Computed values

rhombohedral MgAl2N2 (11-20) [R-3m] (film 4.5 angstroms in thickness) was studied in HSE06, where its theoretical band-gap energy equals 0.92 eV.
Within vdW-DF-cx, tetragonal LaY7O8H8 [P4mm] (remark: doubtful: it includes the strain energy of another functional's geometry) is found to have a ΔE_mix vs. P4/nmm LaOH and P4/nmm YOH of 10.58 meV atom⁻¹.
A neutral vacant Ca site (Va_Ca) (3-fold site) in orthorhombic Ca2Si (periodic cell with 24 atoms) was studied in PBEsol (remark: doubtful: the moment doesn't fit the electron count, so bands are partly filled on this k-mesh), where its total spin magnetic moment of the cell equals 0.530 μB and its maximum site-projected spin moment equals 0.040 μB.
Within PET-OMat-S (machine-learned potential), a neutral Ni-on-Sn antisite defect (Ni_Sn) in rhombohedral Ni4AuCuSn2 [R-3m] (32-atom cell, μi = μi(pure element)) is found to have a formation enthalpy of 1.06 eV.
Within PBEsol, cubic spinel CuRh2O4 is found to have a maximum site-projected spin moment of 0.227 μB. As measured, CuRh2O4 (tetragonally distorted spinel, I41/amd) has an ordered moment of 0.56 μB (powder, for Cu, 4 K, neutron scattering).
Within HSE06@PBE, the (100) surface of Ga4AlP5 [Imm2] (7.8 Å film) is found to have a CBM depth below vacuum of 3.88 eV.
Pd [Fm-3m] was studied in WC, where its polycrystalline P-wave velocity equals 4.755 km s⁻¹, its polycrystalline shear wave velocity equals 2.040 km s⁻¹ and its Debye temperature (elastic) equals 280.6 K. Measurements on it find a longitudinal speed of sound of 4.68 km/s (polycrystal), a transverse speed of sound of 1900 m/s, or 1.9 km/s (fcc) and a Debye temperature of 283 K (fcc, 0 K, calorimetric).
Within PBEsol, trigonal CdHg2Se3 (11-20) [P3m1] (film 4.3 angstroms in thickness) is found to have a mean distance to the closest neighbouring atom of 2.572 Å, an extent of the slab's atomic coordinates along the surface normal of 2.641 Å and a minimum nearest-neighbour distance of 2.568 Å.